Calculated properties

| compound | symmetry | system | theory | remark | result | experimental value |
|---|---|---|---|---|---|---|
| TiSi2 | - | (010) film, about 8 Å thick | AM05 | - | work function φ 4.48 eV | - |
| (100)-oriented orthorhombic Al3NiRu2 surface | Cmmm | 4.1 Å slab | GGA-PBEsol | - | average nearest-neighbor distance 2.514 angstrom; distance between the top and bottom atomic planes of the slab 2.308 angstrom; shortest interatomic distance 2.478 angstrom | - |
| (010)-oriented monoclinic Bi2Sb2S3Te3 surface | Cm | 4.1 Å slab | GGA-PBEsol | - | average nearest-neighbor distance 2.582 angstrom; distance between the top and bottom atomic planes of the slab 4.614 angstrom; shortest interatomic distance 2.431 angstrom | - |
| half-Heusler BiCoZr | - | - | LDA (VWN) | - | calculated energy gap 0.98 eV | - |
| Sn4S5Se3 | Pm | sheet, 1 layer | PBE+D3(BJ) | - | energy of cleavage 0.34 J/m2 | - |
| rock-salt ZrN | Fm-3m | (110) surface, 6.5 Å film | GGA-PBE | - | work function φ 2.99 eV | ZrN (Fm-3m): work function 3.9 eV |
| rhombohedral Sb2SeTe2 | R3m | ultrathin sheet, layer count 1 | HSE06@PBE | - | calculated E_g^dir 1.211 eV | bulk Sb2SeTe2 (alloy, R-3m): band gap 0.42 eV (98 K, FTIR) |
| β-Ge3N4 | P63/m | neutral H at an interstitial site, 28-atom host supercell, N-rich regime | GGA-PBEsol | - | formation enthalpy 1.46 eV | - |
| hexagonal CrLaGe3 | P63/mmc | Sr on the La site, dopant: Sr, 16.7% | GGA-PBEsol | - | a-axis length 6.129 angstrom; lattice parameter c 5.668 angstrom; doped-site bond distance d_avg, averaged over the 12 nearest neighbours 3.142 angstrom; lattice volume change on a per-atom basis 0.387 % | - |
| rutile TiO2 | P42/mnm | neutral O interstitial, 24-atom cell | PBE0 | - | calculated largest energy gap near the Fermi level 4.298 eV; calculated E_LUMO − E_HOMO 4.298 eV | undoped TiO2 (rutile, P42/mnm): band gap 3.0 eV (bulk) |
| (010)-oriented orthorhombic LiC surface | Immm | 21.7 Å slab | PBE+D3(BJ) | - | calculated E_g^dir 2.739 eV | - |
| monoclinic MoSSe | Cm | ultrathin sheet, 2L | r2SCAN+D3(BJ) | doubtful | E_vac − E_VBM 5.10 eV | - |
| (110)-oriented fct PtCo surface | - | 5.7 Å slab | PET-OMat-S (machine-learned potential) | - | surface energy σ 2.21 J/m2 | - |
| HfTiW4 | F-43m | neutral W-on-Hf antisite, 24-atom cell, from the pure elements | GGA-PBE | - | formation enthalpy 1.61 eV | - |
| cubic ordered Sc0.25Al0.75N | Pm-3m | - | GGA-PBEsol | - | Debye temperature (elastic) 1079 K | - |
| hexagonal WNbTe4 | P-6m2 | neutral vacancy on the Te sublattice (next to 3 Nb), 24-atom supercell, elemental reference states | rev-vdW-DF2 | - | formation enthalpy 2.08 eV | - |